Calculated properties

At the PBEsol level, SnO₂ (Imma, #74) shows an average volume per atom of 21.7 Å³ per atom. As measured, SnO2 (P42/mnm) has a volume of 11.92 Å³/atom (diffraction).

At the PET-OMAD-S (machine-learned potential) level, MgBi (P6̄m2, #187) (under biaxial strain of -2% in the (0001) plane) shows an average volume per atom of 26.4 Å³ per atom.

At the PBE level, NaMnBi (P4/nmm, #129) (under biaxial strain of -0.75% in the (110) plane) shows an average volume per atom of 25.4 Å³ per atom.

At the EAM (force field) level, ordered W₀.₈Mo₀.₂ (R3̄m, #166) (under biaxial strain of +2% in the (0001) plane) shows an average volume per atom of 16.3 Å³ per atom.

At the LDA level, Ta₂O₅ (Pmm2, #25) (under biaxial strain of -0.8% in the (001) plane) shows an average volume per atom of 12.0 Å³ per atom. Experimentally, unstrained Ta2O5 (Pmmm) has a volume of 12.73 Å³/atom (diffraction).

According to MACE-MPA-0+D3(BJ) (machine-learned potential), BiVC₂ (R3m, #160) has an average volume per atom of 15.4 Å³ per atom.

At the GFN1-xTB (tight binding) level, NiSi2 (Fm-3m) shows an average volume per atom of 15.0 Å³ per atom. As measured, it has a volume of 13.17 Å³/atom (diffraction).

According to LDA, ordered Cs₀.₂₅Rb₀.₇₅Au (P4/mmm, #123) (P4/mmm-ordered, unlike-pair fraction 50%) has an average volume per atom of 30.8 Å³ per atom.

At the MACE-MPA-0 (machine-learned potential) level, SrTl (Pm3̄m, #221) (under biaxial strain of -1.2% in the (001) plane) shows an average volume per atom of 34.4 Å³ per atom. Measurements on unstrained SrTl (Pm-3m) find a volume of 32.58 Å³/atom (diffraction).

According to MACE-MPA-0 (machine-learned potential), WO3 (P-421m) (+1.5% uniaxial strain along [110]) (remark: doubtful) has an average volume per atom of 14.5 Å³ per atom. Experimentally, unstrained WO3 (P21/c) has a volume of 13.24 Å³/atom (diffraction).

At the GFN1-xTB (tight binding) level, GeSi5 (Cm) (-1.2% biaxial strain in the (001) plane) shows an average volume per atom of 23.7 Å³ per atom.

At the PBEsol level, Mo₄AlS₈ (F4̄3m, #216) (at a pressure of 4.5 GPa) shows an average volume per atom of 16.7 Å³ per atom. Experiment gives Mo4AlS8 (F-43m) at ambient pressure a volume of 17.65 Å³/atom (diffraction).

According to PBE+D3(BJ), ordered Sn₀.₅Si₀.₅O₂ (Pmmm, #47) (at a pressure of 5 GPa) has an average volume per atom of 10.1 Å³ per atom.

According to PBEsol, Ag₂CO₃ (C2/m, #12) has an average volume per atom of 12.6 Å³ per atom. When Ag2CO3 (P21/m) is measured, the volume is 12.57 Å³/atom (diffraction).

At the r2SCAN level, alpha-Zr (under biaxial strain of +1.5% in the (101̄0) plane) shows an average volume per atom of 23.9 Å³ per atom. As measured, unstrained Zr (P63/mmc) has a volume of 23.28 Å³/atom (diffraction).

According to PET-OMat-S (machine-learned potential), CdFeC₂O₆ (R3̄, #148) has an average volume per atom of 11.1 Å³ per atom.

At the SevenNet-l3i5 (machine-learned potential) level, MgHgSe2 (P3m1) (-2.25% uniaxial strain along [1-100]) shows an average volume per atom of 28.8 Å³ per atom.

At the SevenNet-0 (machine-learned potential) level, LaNbO₄ (Cmmm, #65) shows an average volume per atom of 15.3 Å³ per atom. In the lab, LaNbO4 (C2/c) shows a volume of 13.85 Å³/atom (diffraction).

At the optB86b-vdW level, FePt₂Ni (P4/mmm, #123) shows an average volume per atom of 13.5 Å³ per atom.

According to PBEsol, Fe₃Ga₃N₄Cl₄ (Imm2, #44) (under biaxial strain of +1.6% in the (001) plane) has an average volume per atom of 14.6 Å³ per atom.

At the PBEsol level, rock-salt HfN (under uniaxial strain of -3% in the [001] direction) shows an average volume per atom of 11.2 Å³ per atom. As measured, unstrained HfN (Fm-3m) has a volume of 11.53 Å³/atom (diffraction).

At the PBEsol level, CoNi (Fd3̄m, #227) shows an average volume per atom of 10.3 Å³ per atom.

According to LDA, Sn₃SSe₂ (Cmmm, #65) has an average volume per atom of 24.9 Å³ per atom.

According to PBE, Cu4BN2Cl (P4/mmm) has an average volume per atom of 12.6 Å³ per atom.

At the r2SCAN level, B20 CoSi shows an average volume per atom of 10.5 Å³ per atom.

According to MACE-MPA-0 (machine-learned potential), ordered Na₀.₅Li₀.₅Fe₂O₃ (P3̄m1, #164) has an average volume per atom of 10.7 Å³ per atom.

According to PBEsol, MoGe2 (Pnma) (-1.5% biaxial strain in the (001) plane) has an average volume per atom of 15.1 Å³ per atom. Experiment gives unstrained MoGe2 (Pnma) a volume of 15.65 Å³/atom (diffraction).

At the SCAN level, ordered Hf₀.₅Zr₀.₅O₂ (R3̄m, #166) (at a pressure of 3 GPa) shows an average volume per atom of 10.6 Å³ per atom.

According to AM05, tetragonal PbTiO₃ (P4mm, #99) (under uniaxial strain of +0.8% in the [110] direction) (remark: doubtful: it relaxed to a cell whose proportions differ from the given one's by over 8%) has an average volume per atom of 13.2 Å³ per atom. Experiment gives unstrained PbTiO3 (P4mm) a volume of 12.67 Å³/atom (158 K, diffraction).

At the PET-OMAD-S (machine-learned potential) level, wurtzite CdS (P63mc) (+2.4% uniaxial strain along [0001]) shows an average volume per atom of 25.0 Å³ per atom. Experimentally, unstrained CdS (P63mc) has a volume of 25.12 Å³/atom (diffraction).

According to PET-MAD-S 1.6 (machine-learned potential), TaVNb₂O₁₀ (Cm, #8) (at a pressure of 2.5 GPa) has an average volume per atom of 13.0 Å³ per atom.

According to PBE, hexagonal Lu₂O₃ has an average volume per atom of 12.7 Å³ per atom. As measured, Lu2O3 (I213) has a volume of 14.02 Å³/atom (diffraction).